formula; space group; case; theory; remark; result; observed
CsCl-type CoSi; Pm-3m; -; DFT (LDA); without LO-TO splitting; highest optical phonon frequency at Γ 286 cm⁻¹; CoSi (B20 cubic, P213): highest zone-centre phonon = 423.4 cm⁻¹ (single crystal, 40 K, inelastic neutron scattering)
ScAl3O6; R3; -1.5% biaxial strain in the (0001) plane, other dimensions held; DFT-PBEsol; -; electron band mass 2.40 mₑ; -
Fe3NiSb12; R-3; -; DFT-PBE; -; E_form -0.08 eV per atom; -
SnGe; F-43m; +1.5% shear strain between [110] and [001]; DFT-PBE; -; "average distance from each atom to its closest neighbor 2.681 angstrom; smallest first-neighbour distance of germanium 2.681 angstrom; longest Ge–neighbour distance in the first coordination sphere 2.694 angstrom"; -